Computed values

Task: estimate the r²SCAN result for cubic MgZrIrGa in No. 216.
Answer: theoretical least direct gap 1.50 eV

Task: estimate the PBE+U result for orthorhombic VO in No. 71.
Answer: theoretical least direct gap 2.31 eV

Task: estimate the HSE result for trigonal Ba5N2F4 in No. 156.
Answer: theoretical least direct gap 1.68 eV and density 5.23 g/cm³

Task: estimate the HSE result for tetragonal LiAg2PS4 in No. 121.
Answer: theoretical least direct gap 2.92 eV

Task: estimate the HSE result for rhombohedral KAu3S2 in No. 166.
Answer: theoretical least direct gap 1.97 eV

Q: What does HSE give for Cs2NiSb2 in Imma?
A: The theoretical least direct gap is 1.48 eV.

Task: estimate the HSE result for orthorhombic PbCdOF2 in No. 63.
Answer: theoretical least direct gap 3.17 eV

Q: What does r²SCAN give for triclinic RbGdCl4 in No. 2?
A: The theoretical least direct gap is 3.89 eV.

Q: What does HSE give for K2S3O10 in C2?
A: The theoretical least direct gap is 7.21 eV.

Q: What does GGA-PBE give for orthorhombic LaBiO2Te in No. 63?
A: The theoretical least direct gap is 1.18 eV.

Q: What does GGA-PBE give for orthorhombic La3W2N7 in No. 42?
A: The theoretical least direct gap is 1.22 eV.

Task: estimate the HSE result for tetragonal Cs2LiYSb2 in No. 137.
Answer: theoretical least direct gap 2.09 eV

Q: What does HSE give for trigonal AgI in No. 164?
A: The theoretical least direct gap is 2.56 eV.
In the lab, AgI (P63mc) shows a band gap of 2.8 eV.

Q: What does HSE give for HoLuS3 in R3 (remark: 4f levels left out)?
A: The theoretical least direct gap is 3.50 eV.

Q: What does r²SCAN give for monoclinic LiMnF4 in No. 12?
A: The theoretical least direct gap is 1.74 eV.

Q: What does r²SCAN give for orthorhombic CrWO4 in No. 71?
A: The theoretical least direct gap is 0.91 eV.

Q: What does HSE give for orthorhombic BeCO3 in No. 70?
A: The theoretical least direct gap is 7.79 eV.

Q: What does HSE give for monoclinic Cs2As4O7 in No. 5?
A: The theoretical least direct gap is 4.86 eV.

Task: estimate the r²SCAN+U+rVV10 result for orthorhombic Ni2MnCl6 in No. 58.
Answer: theoretical least direct gap 2.45 eV

Q: What does HSE give for rhombohedral Y2CI2 in No. 166?
A: The theoretical least direct gap is 1.57 eV.

Task: estimate the HSE result for BiSeI in P4/nmm.
Answer: theoretical least direct gap 0.60 eV
When BiSeI (Pnma) is measured, the smallest direct gap is 1.39 eV (film, room-temperature photoluminescence peak).

Task: estimate the r²SCAN result for tetragonal Li2(BF4)F in No. 141.
Answer: theoretical least direct gap 8.72 eV

Q: What does r²SCAN give for tetragonal KCuF2 in No. 141?
A: The theoretical least direct gap is 2.36 eV.

Task: estimate the HSEsol result for sulvanite Cu3NbS4 in P-43m.
Answer: theoretical least direct gap 3.17 eV, density 4.17 g/cm³ and energy above competing phases -58 meV/atom